Calculated properties

## ordered NbSe$_{1.5}$Te$_{0.5}$, two-dimensional crystal
PW91 results
theoretical energy band gap: 0.00 eV

## ordered In$_{0.5}$Ga$_{0.5}$P [P3m1]
GFN1-xTB (tight binding) results
V/N: 24.1 Å³ per atom

## zinc-blende GeC [F$\bar{4}$3m], +1.2% strain applied along the [111] axis
PBE results
remark: without LO-TO splitting
highest optical phonon frequency at Γ: 644 1/cm

## BaCaTi$_2$O$_6$ [P4/mmm], +5.4% shear deformation between [110] and [001]
RPBE results
effective mass of electrons: 0.60 m_e

## Gd$_2$Sn$_2$O$_7$ [Fd$\bar{3}$m], biaxial ε$_∥$ = -1.5%, (001) plane
PET-OMat-S (machine-learned potential) results
V/N: 13.2 Å³ per atom

## ordered In$_{0.5}$Ga$_{0.5}$Sb [P3m1], under 1.5 GPa pressure
PET-OMAD-S (machine-learned potential) results
lowest zone-center optical phonon frequency (negative if imaginary): 30.29 1/cm

## alpha-PbF2 [Pnma]
PBEsol results
V/N: 15.8 Å³ per atom
experiment: volume 16.01 Å³/atom (diffraction)

## HfZrO4 [R-3m], at 6 GPa
r²SCAN results
lattice constant a: 3.555 Å
lattice parameter c: 17.41 Å
mass density: 8.726 g/cm³
⟨d$_{NN}$⟩: 2.168 Å
d$_{min}$(O–first shell): 2.160 Å
distance from oxygen to the furthest atom in its first coordination sphere: 2.192 Å